Simulation summary

## wurtzite-kesterite silver zinc tin sulfide, +1.5% biaxial strain in the (001) plane
DFT-HSE06 results
remark: without LO-TO splitting
highest phonon wavenumber at q = 0 (without LO–TO splitting): 354 cm-1

## HfBa2Se4 (I4/mmm)
PET-OMAD-S+D3(BJ) (machine-learned potential) results
remark: without LO-TO splitting
highest phonon wavenumber at q = 0 (without LO–TO splitting): 260 cm-1

## ordered Hg0.25Cd0.75Te (Amm2)
LDA+SOC results
remark: without LO-TO splitting
highest phonon wavenumber at q = 0 (without LO–TO splitting): 154 cm-1

## ordered Si2.5Ge0.5C2 (I-4)
DFT-PBEsol results
cell volume per atom: 12.0 Å³ per atom

## ordered Mg0.25Zn0.75O (P3m1)
PBE0 results
theoretical band gap: 3.62 eV
experiment: Mg0.25Zn0.75O (alloy, P63mc): band gap 3.83 eV (film, optical absorption)

## V3Ge2Sn (Imm2)
DFT-HSE06 results
remark: doubtful
theoretical band gap: 0.00 eV

## Ir3Mg2Sb (P-3m1)
DFT-HSE06 results
E_form: -0.46 eV per atom

## Ti2SnSe6 (C2/m)
DFT-PBEsol results
remark: doubtful
D(E) averaged from about 0.2 eV below to about 0.2 eV above EF: 0.215 states/eV per atom